Calculated properties

compound & space group & case & experiment & functional & result \\
\hline
Mg$_{5}$Ge & #155 & - & - & PBE & cell parameter a 5.431 Å; unit cell dimension c 15.15 Å; density 2.500 g/cm^3; average distance from each atom to its closest neighbor 3.098 Å; minimum interatomic distance 3.097 Å \\
ZnMg$_{5}$Se$_{6}$ & #65 & bromine substitutional on selenium ($\mathrm{Br_{Se}}$) (site 4 of 4), with 8.33% bromine & - & PBE & cell parameter a 5.490 Å; lattice parameter b 16.63 Å; unit cell dimension c 5.519 Å; doped-site bond distance d$_{avg}$, averaged over the 6 nearest neighbours 2.896 Å; ΔV$_{atom}$/V$_{atom}$ 1.808 % \\
GaAl$_{5}$N$_{6}$ & #157 & carbon substitutional on nitrogen ($\mathrm{C_{N}}$) (site 2 of 3), with 16.7% carbon & - & PBE & cell parameter a 5.517 Å; unit cell dimension c 5.078 Å; doped-site bond distance d$_{avg}$, averaged over the 4 nearest neighbours 1.983 Å; ΔV$_{atom}$/V$_{atom}$ 3.119 % \\
cinnabar-type CdTe & P3121 & Sb substituting for Te, 1 in 12 & - & PBE & cell parameter a 4.643 Å; unit cell dimension c 10.35 Å; doped-site bond distance d$_{avg}$, averaged over the 4 nearest neighbours 2.804 Å; ΔV$_{atom}$/V$_{atom}$ -0.226 % \\
HfSiC$_{2}$ & #160 & indium substitutional on silicon ($\mathrm{In_{Si}}$), +2.25% biaxial strain in the (0001) plane (indexed on the ordered cell), 1 in 7 & - & PBE & cell parameter a 3.384 Å; unit cell dimension c 16.70 Å; doped-site bond distance d$_{avg}$, averaged over the 4 nearest neighbours 2.330 Å; ΔV$_{atom}$/V$_{atom}$ 0.683 % \\
ordered Al$_{0.25}$Ga$_{0.75}$As & #8 & - & - & LDA & cell parameter a 14.78 Å; lattice parameter b 3.973 Å; unit cell dimension c 6.873 Å; density 4.980 g/cm^3; average distance from each atom to its closest neighbor 2.435 Å; conventional unit-cell parameter β 117.7 ° \\
WNbO4 & P-6m2 & - & - & PBE+D3(BJ) & cell parameter a 2.892 Å; unit cell dimension c 9.857 Å \\
ThBaTe$_{4}$ & #12 & iodine substitutional on tellurium ($\mathrm{I_{Te}}$) (next to 1 Te), sublattice concentration 1/24 & - & r2SCAN & cell parameter a 16.49 Å; lattice parameter b 6.430 Å; unit cell dimension c 10.57 Å; mean distance between the dopant and the closest atom 3.315 Å; ΔV$_{atom}$/V$_{atom}$ 0.364 % \\
Ga3PAs2 & Cm & Cd substituting for Ga (site 3 of 4), 16.7% Cd & - & r2SCAN & cell parameter a 6.881 Å; lattice parameter b 11.95 Å; unit cell dimension c 7.005 Å; doped-site bond distance d$_{avg}$, averaged over the 4 nearest neighbours 2.571 Å; ΔV$_{atom}$/V$_{atom}$ 3.439 % \\
anatase-type ZrO2 & I41/amd & - & ZrO2 (phase not stated): density = 6 g/cm³ (ceramic) & PBE & cell parameter a 4.032 Å; unit cell dimension c 10.77 Å; density 4.674 g/cm^3; average distance from each atom to its closest neighbor 2.084 Å; minimum interatomic distance 2.084 Å \\
D022 Pd$_{3}$Nb & - & - & a = 3.895, c = 7.913 Å (D022) & PBEsol & cell parameter a 3.876 Å; unit cell dimension c 7.959 Å \\
C1b PtMnSb & - & zinc substitutional on platinum ($\mathrm{Zn_{Pt}}$), with 12.5% zinc & - & PBEsol & cell parameter a 6.163 Å; doped-site bond distance d$_{avg}$, averaged over the 8 nearest neighbours 2.698 Å; ΔV$_{atom}$/V$_{atom}$ 1.077 % \\
AlTi & #187 & - & AlTi (P4/mmm): density = 3.91 g/cm³ & PBEsol & cell parameter a 2.845 Å; unit cell dimension c 4.621 Å; density 3.838 g/cm^3; average distance from each atom to its closest neighbor 2.835 Å; minimum interatomic distance 2.835 Å \\
ZnSiO$_{3}$ & #44 & nitrogen substitutional on oxygen ($\mathrm{N_{O}}$) (site 4 of 4), sublattice concentration 1/18 & - & PBEsol & cell parameter a 2.760 Å; lattice parameter b 10.86 Å; unit cell dimension c 5.885 Å; doped-site bond distance d$_{avg}$, averaged over the 3 nearest neighbours 1.799 Å; ΔV$_{atom}$/V$_{atom}$ 0.578 % \\
ordered MoSSe$_{0.5}$Te$_{0.5}$ & #156 & antimony substitutional on tellurium ($\mathrm{Sb_{Te}}$), sublattice concentration 1/4 & - & PBE+D3(BJ) & cell parameter a 3.232 Å; unit cell dimension c 12.74 Å; doped-site bond distance d$_{avg}$, averaged over the 3 nearest neighbours 2.789 Å; ΔV$_{atom}$/V$_{atom}$ -0.691 % \\
Cr$_{2}$Nb$_{2}$CN & #99 & - & - & LDA & cell parameter a 3.021 Å; unit cell dimension c 7.169 Å \\
ordered YSc$_{0.5}$In$_{0.5}$N$_{2}$ & #119 & germanium substitutional on indium ($\mathrm{Ge_{In}}$), sublattice concentration 1/4 & - & PBE & cell parameter a 4.795 Å; unit cell dimension c 9.464 Å; doped-site bond distance d$_{avg}$, averaged over the 6 nearest neighbours 2.365 Å; ΔV$_{atom}$/V$_{atom}$ 0.073 % \\
ordered Ge$_{0.125}$Si$_{0.875}$ & #215 & phosphorus substitutional on silicon ($\mathrm{P_{Si}}$) (next to 1 Ge and 3 Si), sublattice concentration 1/28 & - & PBEsol & cell parameter a 5.454 Å; doped-site bond distance d$_{avg}$, averaged over the 4 nearest neighbours 2.353 Å; ΔV$_{atom}$/V$_{atom}$ -0.778 % \\
ordered NaAlSi$_{0.5}$Ge$_{0.5}$ & #99 & - & - & PBE & cell parameter a 4.166 Å; unit cell dimension c 7.398 Å \\
Sn$_{2}$Ag$_{2}$Sr & #139 & - & a = 4.67, c = 11.73 Å (diffraction) & LDA & cell parameter a 4.603 Å; unit cell dimension c 11.26 Å; density 7.525 g/cm^3; average distance from each atom to its closest neighbor 2.876 Å; minimum interatomic distance 2.710 Å \\
NbLiO$_{2}$ & #63 & nitrogen substitutional on oxygen ($\mathrm{N_{O}}$), -1% equibiaxial strain parallel to (11$\bar{2}$0), N doping level 25% & - & PBEsol & cell parameter a 2.964 Å; lattice parameter b 4.958 Å; unit cell dimension c 10.29 Å; doped-site bond distance d$_{avg}$, averaged over the 6 nearest neighbours 2.079 Å; ΔV$_{atom}$/V$_{atom}$ 2.091 % \\
HfZnO$_{3}$ & #161 & - & - & PBEsol & cell parameter a 5.264 Å; unit cell dimension c 14.27 Å; density 8.492 g/cm^3; average distance from each atom to its closest neighbor 2.003 Å; minimum interatomic distance 1.994 Å \\
Sn$_{5}$CdO$_{6}$ & #6 & - & - & PBE+D3(BJ) & cell parameter a 6.012 Å; lattice parameter b 3.873 Å; unit cell dimension c 8.900 Å; density 6.475 g/cm^3; average distance from each atom to its closest neighbor 2.173 Å; conventional unit-cell parameter β 97.09 ° \\
ordered AlAs$_{0.875}$Sb$_{0.125}$ & #5 & tin substitutional on arsenic ($\mathrm{Sn_{As}}$) (site 1 of 4), with 7.14% tin & - & r2SCAN & cell parameter a 12.93 Å; lattice parameter b 5.817 Å; unit cell dimension c 11.51 Å; doped-site bond distance d$_{avg}$, averaged over the 4 nearest neighbours 2.632 Å; ΔV$_{atom}$/V$_{atom}$ 1.797 % \\
wurtzite InSb & - & - & InSb (F-43m): density = 5.775 g/cm³ (298 K); InSb (P63mc): a = 4.571, c = 7.522 Å (nanostructure, X-ray diffraction) & PBE & cell parameter a 4.661 Å; unit cell dimension c 7.670 Å; density 5.444 g/cm^3; average distance from each atom to its closest neighbor 2.859 Å; minimum interatomic distance 2.859 Å \\
Si2GeSn & Pmm2 & - & - & PBEsol & cell parameter a 4.053 Å; lattice parameter b 4.079 Å; unit cell dimension c 5.795 Å; density 4.291 g/cm^3; average distance from each atom to its closest neighbor 2.450 Å; average distance between Si and its 4 nearest neighbours 2.450 Å \\
ZrHf$_{2}$S$_{2}$Se$_{4}$ & - & scandium substitutional on hafnium ($\mathrm{Sc_{Hf}}$) (next to 1 S and 5 Se) in a sheet, sublattice concentration 1/6 & - & PBE & cell parameter a 3.708 Å; lattice parameter b 19.45 Å; thickness between the outermost atoms 3.243 Å; doped-site bond distance d$_{avg}$, averaged over the 6 nearest neighbours 2.688 Å; per-atom area change ΔA/A$_{0}$ -0.742 % \\
rock-salt PbTe & Fm-3m & P substituting for Te, 1 in 16 & - & PBE & cell parameter a 6.535 Å; doped-site bond distance d$_{avg}$, averaged over the 6 nearest neighbours 3.029 Å; ΔV$_{atom}$/V$_{atom}$ -1.525 % \\
θ-CuAl$_{2}$ & #140 & lithium substitutional on copper ($\mathrm{Li_{Cu}}$), sublattice concentration 1/8 & - & LDA & cell parameter a 5.966 Å; unit cell dimension c 4.787 Å; doped-site bond distance d$_{avg}$, averaged over the 10 nearest neighbours 2.528 Å; ΔV$_{atom}$/V$_{atom}$ 0.530 % \\
ordered Mg$_{0.25}$Zn$_{0.75}$O & #156 & chlorine substitutional on oxygen ($\mathrm{Cl_{O}}$) (site 4 of 4), sublattice concentration 1/16 & - & PBEsol & cell parameter a 3.287 Å; unit cell dimension c 10.59 Å; doped-site bond distance d$_{avg}$, averaged over the 4 nearest neighbours 2.364 Å; ΔV$_{atom}$/V$_{atom}$ 4.429 % \\
ordered Sn$_{0.2}$Si$_{0.8}$C & #156 & gallium substitutional on tin ($\mathrm{Ga_{Sn}}$), sublattice concentration 1/4 & - & PBE & cell parameter a 3.174 Å; unit cell dimension c 13.15 Å; doped-site bond distance d$_{avg}$, averaged over the 4 nearest neighbours 2.026 Å; ΔV$_{atom}$/V$_{atom}$ -1.535 % \\
Nb$_{3}$ZrSi$_{2}$C$_{6}$ & #156 & boron substitutional on carbon ($\mathrm{B_{C}}$) (site 3 of 6), sublattice concentration 1/18 & - & r2SCAN & cell parameter a 3.333 Å; unit cell dimension c 16.75 Å; doped-site bond distance d$_{avg}$, averaged over the 4 nearest neighbours 2.047 Å; ΔV$_{atom}$/V$_{atom}$ 1.185 % \\